With MACE-MPA-0+D3(BJ) (machine-learned potential), we obtain for La2ScAlO6 (I4/m) a volume of 12.0 Å³ per atom.
Calculations on Pb₂SbBr (P3m1, trigonal) (under biaxial strain of +1.5% in the (0001) plane, other dimensions fixed) with GLLB-SC (remark: doubtful) yield a hole mass (harmonic mean over directions) of 1.108 m_e.
With SevenNet-l3i5+D3(BJ) (machine-learned potential), we obtain for 3C-SiC a transverse speed of sound in a polycrystal of 6.209 km/s and an elastic Debye temperature of 944.2 K. Experimentally, it has a Debye temperature of 1200 K (3C). Experimentally, SiC (phase not stated) has a transverse speed of sound of 7.6 km/s (macroscopically isotropic).
With rigid-ion Morse (force field), we obtain for orthorhombic BaTiO₃ (at a pressure of 4 GPa) (remark: doubtful) a volume of 12.5 Å³ per atom. When BaTiO3 (Amm2) at ambient pressure is measured, the volume is 12.87 Å³/atom (diffraction).
With MACE-MPA-0 (machine-learned potential), we obtain for ordered Sn₀.₅Si₀.₅O₂ (Cmmm, orthorhombic) (-1.2% equibiaxial strain in (010)) (remark: without LO-TO splitting) a top optical phonon of 836 cm⁻¹.
With PBEsol, we obtain for GdB6 (Pm-3m) (at 2.5 GPa) a volume of 9.6 Å³ per atom. Measurements on GdB6 (Pm-3m) at ambient pressure find a volume of 9.93 Å³/atom (diffraction).
Calculations on Au2In (P63/mmc) with PBEsol (remark: doubtful: it includes the strain energy of another functional's geometry) yield an energy of formation of -0.11 eV per atom.
With EAM (force field), we obtain for CoPtNi₂ (P2/m, monoclinic) (remark: without LO-TO splitting) a top optical phonon of 289 cm⁻¹.